| Formula | Space group | System | Theory | Remark | Highest phonon wavenumber at q = 0 (without LO–TO splitting) [1/cm] | experiment |
|---|---|---|---|---|---|---|
| HfSnO$_{4}$ | Cmmm | strained +3% in shear between [010] and [001] | DFT-PBEsol | without LO-TO splitting | 762 | - |
| ZrVN$_{2}$ | P$\bar{3}$m1 | -4.5% biaxial strain in (0001), no Poisson relaxation | DFT-PBEsol | without LO-TO splitting | 683 | - |
| trigonal Cs3Sb2Br9 | P-3m1 | -1% uniaxial strain along [1-100] | DFT-PBE | without LO-TO splitting | 198 | unstrained Cs3Sb2Br9 (trigonal layered halide perovskite, P-3m1): highest zone-centre phonon = 210.9 cm⁻¹ (powder, Raman scattering) |
| GaSe | - | sheet, +1.2% biaxial strain in its plane | MACE-MPA-0+D3(BJ) (machine-learned potential) | without LO-TO splitting | 284 | - |
| SnSi3 | P3m1 | - | PET-OMAD-S (machine-learned potential) | without LO-TO splitting | 443 | - |
| cubic Laves phase YAl$_{2}$ | - | 2 GPa | DFT-r2SCAN | without LO-TO splitting | 407 | - |
| TiMo$_{3}$N$_{4}$ | P$\bar{3}$m1 | - | MACE-MPA-0 (machine-learned potential) | without LO-TO splitting | 589 | - |
| In2PSb | P3m1 | - | PBE+D3(BJ) | without LO-TO splitting | 295 | - |
| Sr$_{2}$H$_{2}$ClBr | P4mm | strained +2.25% in shear between [110] and [001] | SevenNet-l3i5 (machine-learned potential) | without LO-TO splitting | 1063 | - |
| rutile SnO$_{2}$ | P4$_{2}$/mnm | +0.75% biaxial strain parallel to (110) | DFT-PBEsol | without LO-TO splitting | 720 | unstrained SnO2 (rutile, P42/mnm): highest zone-centre phonon = 777 cm⁻¹ (single crystal, B2g mode) |
| ordered ZnS$_{0.25}$Se$_{0.25}$Te$_{0.5}$ | R3m | - | PET-OMAD-S (machine-learned potential) | without LO-TO splitting | 300 | - |
| WMoN$_{2}$ | P3m1 | - | PET-OMAD-S (machine-learned potential) | without LO-TO splitting | 633 | - |
| CdZnO$_{2}$ | R3m | - | DFT-PBEsol | without LO-TO splitting | 540 | - |
| FeSe | - | two-dimensional crystal, uniaxial strain ε$_{xx}$ = +2%, x ∥ shortest lattice vector | DFT (LDA) | doubtful; without LO-TO splitting | 351 | - |
| In2GaPSb2 | I-4m2 | - | PET-OMAD-S (machine-learned potential) | without LO-TO splitting | 284 | - |
| PbSnAs2 | R3m | - | DFT-PBE | without LO-TO splitting | 266 | - |
| Pb$_{2}$BiTaO$_{6}$ | P4/mmm | - | DFT-PBEsol | without LO-TO splitting | 722 | - |
| MgTe$_{3}$ | P$\bar{4}$2$_{1}$m | -3% biaxial strain in (001), no Poisson relaxation | DFT-PBEsol | without LO-TO splitting | 267 | - |
| MoSe$_{2}$ | - | two-dimensional crystal, in-plane ε$_{xx}$ = ε$_{yy}$ = +1.5% | GFN1-xTB (tight binding) | without LO-TO splitting | 296 | - |
| HgZnTe$_{2}$ | P3m1 | +1.5% strain applied along the [0001] axis | DFT-PBE | without LO-TO splitting | 156 | - |
| B2 FeAl | - | +2.4% biaxial strain parallel to (001) | DFT-PBE | without LO-TO splitting | 335 | - |
| WRu | P-6m2 | - | vdW-DF-C09 | without LO-TO splitting | 175 | - |
| rutile (TiO$_{2}$) | - | 4.5 GPa | DFT-PBE | without LO-TO splitting | 798 | TiO2 (rutile, P42/mnm) at ambient pressure: highest zone-centre phonon = 826 cm⁻¹ (Raman) |
| PtSb$_{2}$ | Pa$\bar{3}$ | in the unit cell of PtBi$_{2}$ | DFT-PBE | without LO-TO splitting | 154 | unstrained PtSb2 (Pa-3): highest zone-centre phonon = 202 cm⁻¹ (single crystal, 295 K, far-infrared reflectivity) |